With PET-MAD-S 1.6 (machine-learned potential), we obtain for hexagonal copper(II) selenide a volume of 20 A^3/atom. When CuSe (P63/mmc) is measured, the volume is 19.31 Å³/atom (diffraction).

Calculations on CoBC (space group P-6m2) with PBE yield a mean density of states in a window of roughly ±0.2 eV centred on EF of 1.016 states/eV per atom, an average Fermi velocity of 1.921 10⁵ m/s, a DOS spin polarization near EF of -87.20 % and a maximum spin magnetic moment on a single atom of 1.581 μB.

Calculations on an ultrathin sheet of cadmium oxide with PBE yield a WF of 4.4 eV.

Calculations on Sr2HfSnO6 (space group Fm-3m) with LDA yield a calculated band gap of 4.0 eV.

With PET-MAD-S 1.6+D3(BJ) (machine-learned potential), we obtain for SnSiGe2 (space group P3m1) (-2.4% uniaxial strain along [11-20]) a volume of 25 A^3/atom.

Calculations on Mg2Cd2Te3Se (space group C2) (-0.5% biaxial strain in the (001) plane) with PW91 yield a calculated band gap of 1.6 eV.

Calculations on PbRuPAs (space group P3m1) with LDA yield a formation enthalpy of 0.1 eV per atom.

Calculations on Li8BaSrB4O12 (space group Cmmm) with MACE-MPA-0 (machine-learned potential) yield a formation enthalpy of -2.5 eV per atom.

With PBE, we obtain for hcp thallium a stiffness matrix element C13 of 22.03 GPa, a stiffness matrix element C33 of 51.16 GPa, a stiffness matrix element C44 of 8.22 GPa, a Poisson's ratio (Voigt–Reuss–Hill average) of 0.409, a longitudinal sound velocity vl (polycrystalline) of 1.769 km s⁻¹ and an aggregate shear-wave velocity VS of 0.694 km s⁻¹. When it is measured, the C13 is 29.9 GPa (hexagonal, single crystal, 298 K), the C33 is 52.8 GPa (single crystal, 300 K, ultrasonic pulse-echo), the C44 is 7.2 GPa (hexagonal, single crystal, 298 K), the Poisson's ratio is 0.45 (polycrystal, 295 K), the longitudinal speed of sound is 1.63 km/s (hcp) and the transverse speed of sound is 480 m/s.

With CHGNet 0.3.0 (machine-learned potential), we obtain for Zr3CN2 (space group Immm) (-1% uniaxial strain along [001]) a volume of 13 A^3/atom.

Calculations on Co2NiSi6 (space group I4/mmm) (+1.2% biaxial strain in the (001) plane) with PBE (remark: without LO-TO splitting) yield an ω_max(Γ) of 404 cm⁻¹.

Calculations on In2NSb (space group P3m1) with PBE yield a mean density of states in a window of roughly ±0.2 eV centred on EF of 0.375 states/eV per atom.

With PBE, we obtain for Sn3Ge2 (space group P4/mbm) a mean density of states in a window of roughly ±0.2 eV centred on EF of 0.492 states/eV per atom.

With PBEsol, we obtain for In2Ga2P3Sb (space group Pm) an average distance from the P site to its 4 nearest neighbors of 2.463 Å.

Calculations on hcp aluminum (-1% biaxial strain in the (0001) plane) with EAM (force field) yield a volume of 17 A^3/atom. In experiments on unstrained Al (Fm-3m), the volume is 16.41 Å³/atom (diffraction).

With LDA, we obtain for InB2N3 (space group C2/m) (remark: doubtful: it includes the strain energy of another functional's geometry) a formation enthalpy of -0.6 eV per atom.

Calculations on Na2MnNiF6 (space group R-3) with PBE+U yield a volume of 13 A^3/atom.

With PBEsol, we obtain for Ta8CN7 (space group Pm) a formation enthalpy of -0.8 eV per atom.

Calculations on Pd2NiSi6 (space group P-3m1) with PET-OMat-S (machine-learned potential) (remark: doubtful: it relaxed to a cell whose proportions differ from the given one's by over 8%) yield a volume of 15 A^3/atom.

Calculations on Y4Te3 (space group R-3m) with optB88-vdW yield a formation enthalpy of -1.2 eV per atom.

With PET-MAD-S 1.6 (machine-learned potential), we obtain for B2 LuMg (remark: without LO-TO splitting) an ω_max(Γ) of 220 cm⁻¹.

Calculations on TiPtS4 (space group P2/m) with MACE-MPA-0+D3(BJ) (machine-learned potential) yield a volume of 19 A^3/atom.

Calculations on SbBN2 (space group P-62m) with LDA yield a mean density of states in a window of roughly ±0.4 eV centred on EF of 0.373 states/eV per atom.

Calculations on Pb2ZrTiO6 (space group I4mm) with rSCAN (remark: doubtful: it includes the strain energy of another functional's geometry) yield a formation enthalpy of -2.6 eV per atom.